compound	space group	case	functional	remark	highest phonon wavenumber at q = 0 (without LO–TO splitting) [1/cm]	experiment
cubic Mg3Ga	Pm-3m	-	LDA	without LO-TO splitting	282	-
tetragonal CuAuCdSiTe4	I-4	-	r²SCAN	without LO-TO splitting	339	-
Ba2FeAuN	P4/mmm	-	GGA-PBEsol	without LO-TO splitting	759	-
rhombohedral ThCdNAs	R-3m	-	r²SCAN	without LO-TO splitting	537	-
solid hydrogen peroxide (HO)	-	at 2 GPa	rVV10	without LO-TO splitting	3158	-
tetragonal Ag2ZnPbS4	I-4	-1% biaxial strain in the (001) plane	PET-OMat-S (machine-learned potential)	without LO-TO splitting	278	-
tungstenite (WS2)	P63/mmc	-1.5% uniaxial strain along [1-100]	r2SCAN+D3(BJ)	without LO-TO splitting	446	WS2 (P63/mmc): highest zone-centre phonon = 438 cm⁻¹ (at 300 K, by infrared reflectance, on a pressed pellet)
tetragonal BaSrCuO2Se	I4/mmm	+1% biaxial strain in the (001) plane	PET-MAD-S 1.6 (machine-learned potential)	without LO-TO splitting	424	-
tetragonal Li2CdSnS4	I-42m	+1.5% biaxial strain in the (001) plane	GGA-PBEsol	without LO-TO splitting	384	-
tetragonal Ti3Cu4	I4/mmm	-1% uniaxial strain along [001]	GGA-PBEsol	without LO-TO splitting	324	-
tetragonal Pb2VO4	I4/mmm	-	PET-OMat-S (machine-learned potential)	without LO-TO splitting	535	-
γ-TiAl	P4/mmm	-	HSE	without LO-TO splitting	298	-
monoclinic Hg2OS	Cm	-	r²SCAN	without LO-TO splitting	446	-
tetragonal Ti2CuAs4	P-4m2	-	GGA-PBEsol	without LO-TO splitting	267	-
trigonal In4Al2N3Sb3	P3m1	-	r²SCAN	without LO-TO splitting	685	-
monoclinic CsAgAsCl6	C2	+0.5% uniaxial strain along [001]	r²SCAN	without LO-TO splitting	301	-